RPBE run on ordered Sn₀.₂₅Ge₀.₅Si₀.₂₅O₂ in P2/m, -0.5% biaxial strain parallel to (001) finished: theoretical smallest direct gap = 1.919 eV
GFN1-xTB (tight binding) run on GeSi7 in R3 finished: volume = 20.5 Å³ per atom
GGA-PBE run on ordered Mg₀.₈₇₅Zn₀.₁₂₅O in P2/m, at a pressure of 3 GPa finished: lattice constant a = 5.182 Å, lattice constant b = 2.994 Å, lattice constant c = 9.924 Å, density = 3.981 g/cm³, mean distance to the nearest neighbour = 2.107 Å, shortest distance from Mg to its first shell of neighbours = 2.096 Å
LDA run on HfSc₂Fe in P4/mmm finished: density = 7.634 g/cm³, mean distance to the nearest neighbour = 2.722 Å, lattice constant a = 3.060 Å, lattice constant c = 7.533 Å, mean distance from the Sc site to its 13 nearest neighbours = 2.942 Å
WC run on TaHf7Si8 in Pmmm finished: density of states within about 0.4 eV of the Fermi level = 0.507 states/eV per atom
GGA-PBE run on ordered Sc₀.₅In₀.₂₅Ga₀.₂₅N in Pmm2, -0.5% biaxial strain parallel to (001) finished: volume = 11.5 Å³ per atom
rev-vdW-DF2 run on W2SeTe3 in P-3m1, at 4 GPa finished: theoretical band gap = 0.37 eV
MACE-MPA-0 (machine-learned potential) run on cinnabar HgTe, at a pressure of 2 GPa finished: lowest optical phonon at the zone centre (negative if imaginary) = 26.08 cm⁻¹
GGA-PBE run on FeCoPd₂ in F4̄3m, fixed FeCoNi₂ cell finished: density of states within about 0.2 eV of the Fermi level = 0.886 states/eV per atom, mean Fermi velocity = 2.919 10⁵ m/s, spin polarisation near the Fermi level = -42.14 %, largest spin moment on one atom = 2.738 μB
BLYP run on LaYAl2O6 in I-42m finished: mean electron effective mass = 0.68 electron masses
revPBE+D3(BJ) run on Cu₂PbO₂ in C2/c, -1.5% biaxial strain parallel to (001) finished: theoretical smallest direct gap = 0.730 eV [measured: unstrained Cu2PbO2 (C2/c): band gap = 1.7 eV (powder, optical measurement)]
GGA-PBEsol run on L12 Fe₃Pd, ferromagnetically ordered finished: formation energy = 0.09 eV per atom